{"compound": "Al5As4Sb", "space_group": "R3m, No. 160", "method": "PBEsol", "calculated band gap [eV]": 0.5}
{"compound": "intermetallic Ni5AuZn6", "space_group": "Pmmm, No. 47", "system": "+0.5% uniaxial deformation along [100]", "method": "PBEsol", "calculated band gap [eV]": 0.0}
{"compound": "Ga4As3P", "space_group": "P-43m, No. 215", "system": "keeping the In4As3P lattice", "experiment": "Ga4As3P (alloy, F-43m): band gap = 1.72 eV (film, photoluminescence)", "method": "B3LYP", "remark": "doubtful: the run may have ended in a false, metastable or unconverged electronic or spin state", "calculated band gap [eV]": 0.0}
{"compound": "tungsten rhenium sulfide (WReS4)", "space_group": "P21/m, No. 11", "system": "pressurized to 6 GPa", "method": "r2SCAN+rVV10", "calculated band gap [eV]": 0.0}
{"compound": "ZrNbSi2O8", "space_group": "P1", "method": "rSCAN", "calculated band gap [eV]": 0.0}
{"compound": "intermetallic Zr3Mo3GaSn", "space_group": "R3, No. 146", "system": "+2.25% uniaxial deformation along [1-100]", "method": "vdW-DF-cx", "calculated band gap [eV]": 0.0}
{"compound": "lanthanum yttrium lutetium oxide (La2YLuO6)", "space_group": "Pm, No. 6", "method": "PBE", "calculated band gap [eV]": 4.0}
{"compound": "K2Te", "space_group": "Fm-3m", "system": "+1% biaxial strain in the (110) plane", "method": "PBE", "calculated band gap [eV]": 2.1}
{"compound": "CsRbCl2", "space_group": "P4/mmm", "system": "+2% biaxial strain in the (001) plane, other dimensions held", "method": "PW91", "calculated band gap [eV]": 4.7}
{"compound": "rhombohedral Al4C3", "system": "under biaxial strain of +1.6% in the (0001) plane, other dimensions fixed", "experiment": "unstrained Al4C3 (R-3m): band gap = 2.3 eV (single crystal, optical absorption)", "method": "GLLB-SC", "calculated band gap [eV]": 2.7}
{"compound": "tantalum niobium molybdenum sulfide (TaNbMo2S8)", "space_group": "Pm, No. 6", "system": "-3.6% uniaxial deformation along [010]", "method": "rev-vdW-DF2", "calculated band gap [eV]": 0.0}
{"compound": "ScSi2TaO8", "space_group": "I-4", "method": "PBE", "calculated band gap [eV]": 3.5}
{"compound": "Ti3Hf2C2N3", "space_group": "I4/mmm, No. 139", "system": "(001) plane strained biaxially by +0.8%", "method": "LAK", "calculated band gap [eV]": 0.0}
{"compound": "altaite (PbTe)", "experiment": "band gap = 0.32 eV (rock salt, 300 K)", "method": "GW (G0W0@PBE)", "calculated band gap [eV]": 1.2}
{"compound": "CdZnSeTe", "space_group": "P3m1, No. 156", "method": "HSE06", "calculated band gap [eV]": 0.5}
{"compound": "BaAlPO3F2", "space_group": "P-62c, No. 190", "system": "keeping the BaAlBO3F2 lattice", "method": "PBE+D4", "remark": "doubtful: so small a gap may close between the k-points", "calculated band gap [eV]": 0.0}
{"compound": "zinc bismuth niobium nitride (Zn2BiNbN4)", "space_group": "Pm, No. 6", "system": "(010) plane strained biaxially by -0.75%", "method": "PBE", "calculated band gap [eV]": 0.8}
{"compound": "potassium bromide (KBr)", "space_group": "Fm-3m, No. 225", "system": "keeping the KCl lattice", "experiment": "unstrained KBr (rock salt, Fm-3m): band gap = 7.4 eV (mostly low-temperature values)", "method": "GW (G0W0@PBE)", "calculated band gap [eV]": 7.5}
{"compound": "titanium tin sulfide (TiSnS4)", "space_group": "I-4m2, No. 119", "method": "HSE06", "calculated band gap [eV]": 1.3}
{"compound": "SnSi4C5", "space_group": "Cm", "system": "+1% uniaxial strain along [010]", "method": "PBEsol", "calculated band gap [eV]": 1.1}
{"compound": "tantalum niobium antimonide (TaNbSb2)", "space_group": "P1, No. 1", "system": "ordered, space group P1", "method": "PBE", "calculated band gap [eV]": 0.0}
{"compound": "ThCr2Si2-type LaPd2As2", "system": "under biaxial strain of +2% in the (001) plane, other dimensions fixed", "experiment": "unstrained LaPd2As2 (ThCr2Si2 type, collapsed tetragonal, I4/mmm): band gap = 0 eV (a metal, no gap)", "method": "PBE", "calculated band gap [eV]": 0.0}
{"compound": "zirconium titanium platinum silicide (ZrTi6PtSi8)", "space_group": "Pm, No. 6", "system": "pressurized to 7.5 GPa", "method": "r²SCAN", "calculated band gap [eV]": 0.0}
{"compound": "Pb3ZrTi2O9", "space_group": "P4/mmm", "method": "PBEsol0", "calculated band gap [eV]": 3.6}